DFT results

| Crystal | Symmetry | System | Functional | V/N [Å³ per atom] | experimental value |
|---|---|---|---|---|---|
| MnFe$_{2}$Ge$_{3}$ | #65 | - | PET-OMat-S (machine-learned potential) | 14.7 | - |
| PdZn$_{3}$N | #221 | - | r²SCAN+rVV10 | 13.1 | - |
| CdSb$_{2}$ | #98 | +0.75% biaxial strain in the (110) plane | DFT-r2SCAN | 32.5 | - |
| Sc$_{2}$TaZn$_{6}$ | #191 | - | optB88-vdW | 16.6 | - |
| Cu3Au-type ZnPt$_{3}$ | - | - | r²SCAN+rVV10 | 14.6 | volume 14.75 Å³/atom (diffraction) |
| FeIr2Rh | I-4m2 | at 4 GPa | PET-OMat-S (machine-learned potential) | 13.2 | - |
| Ta$_{5}$VC$_{6}$ | #164 | - | DFT-r2SCAN | 10.8 | - |
| Rb$_{2}$PbCd$_{2}$S$_{4}$ | #12 | - | DFT-PBEsol | 27.6 | - |